DFT results

tetragonal CZTSe (I-42m) by HSE06 → theoretical bandgap 0.60 eV [observed: Cu2ZnSnSe4 (I-4): band gap = 0.98 eV (powder, diffuse reflectance)]
γ-CuTi (P4/nmm) by PBEsol → length of lattice vector a 3.077 Å, lattice parameter c 5.840 Å, ρ<sub>calc</sub> 6.690 g/cm3, mean distance to the closest neighbouring atom 2.566 Å [observed: a = 3.12, c = 5.92 Å (B11); CuTi (amorphous): density = 6.25 g/cm³]
orthorhombic CdZnSeTe (Pmm2), -1% [010] uniaxial strain by PBE+D3(BJ) → harmonic average of the effective mass of holes over crystal directions 0.177 m_0
monoclinic Pt<sub>3</sub>TiSSe<sub>7</sub> (Pm) by PBE+D3(BJ) → E<sub>f</sub> -0.53 eV per atom